DFT results

Q: What does DFT-r2SCAN give for CoRhCl6 [R-3]?
A: The formation enthalpy is -0.74 eV per atom.

Q: What does rigid-ion Morse (force field) give for BaSrZr2O6 [Pmma] (Pmma order with 33% unlike pairs)?
A: The volume is 14.5 A^3/atom.

Task: estimate the MS1 result for Mg2MoInO6 [R3].
Answer: calculated bandgap 0.00 eV

Task: estimate the DFT-PBEsol result for Mg5BeSSe5 [R3].
Answer: harmonic mean of the directional hole effective masses 0.585 m₀, Voigt–Reuss–Hill shear modulus 17.99 GPa, VRH Young's modulus 48.44 GPa, stiffness matrix element C11 80.07 GPa and stiffness matrix element C12 44.11 GPa

Q: What does PBEsol+DMFT give for CrFe2Rh [I-4m2]?
A: The largest local d moment surviving at long times in the paramagnet is 1.174 Bohr magnetons, the maximum equal-time d-shell moment is 2.240 Bohr magnetons and the quasiparticle mass enhancement 1/Z is 2.298.

Q: What does DFT-PBEsol give for Se [Pm-3m] (at 1.5 GPa)?
A: The K0 is 89 GPa.
When Se (phase not stated) at ambient pressure is measured, the bulk modulus is 9.1 GPa (298 K, isothermal).

Task: estimate the BEEF-vdW result for UCo2Ni2In [Imm2].
Answer: density of states N(E) averaged over approximately EF ± 0.2 eV 0.866 states/eV per atom

Q: What does PET-OMAD-S (machine-learned potential) give for MgHg3S2Se2 [Fmm2]?
A: The volume is 26.2 A^3/atom.

Task: estimate the mBEEF result for Sc3Si [Pm-3m].
Answer: density of states N(E) averaged over approximately EF ± 0.4 eV 1.434 states/eV per atom

Q: What does AM05 give for SiSn [I-4m2]?
A: The density of states N(E) averaged over approximately EF ± 0.2 eV is 0.412 states/eV per atom and the Fermi velocity averaged over the Fermi surface is 12.25 10⁵ m/s.

Task: estimate the PET-MAD-S 1.6 (machine-learned potential) result for Au4SrAs2 [R-3m].
Answer: lowest optical phonon frequency at Γ (imaginary shown as negative) -40.04 cm⁻¹

Q: What does PET-OMat-S+D3(BJ) (machine-learned potential) give for HgTe [P4_2/mnm]?
A: The volume is 37.3 A^3/atom.
As measured, HgTe (F-43m) has a volume of 33.50 Å³/atom (diffraction).

Task: estimate the PET-OMat-S (machine-learned potential) result for V2WAl [P4_2/mmc].
Answer: lowest optical phonon frequency at Γ (imaginary shown as negative) 113.0 cm⁻¹

Task: estimate the MS-B86bl result for Ba4Ga3Pb [Pmm2].
Answer: density of states N(E) averaged over approximately EF ± 0.2 eV 1.005 states/eV per atom

Task: estimate the DFT-PBEsol result for Y2Pt4ZnGa3 [P-4m2].
Answer: formation enthalpy -0.93 eV per atom

Task: estimate the DFT-r2SCAN result for PbTiGeO5 [C2/c] (at 8 GPa) (remark: doubtful: two programs disagree under PBEsol).
Answer: minimum first-shell distance around O 1.751 Å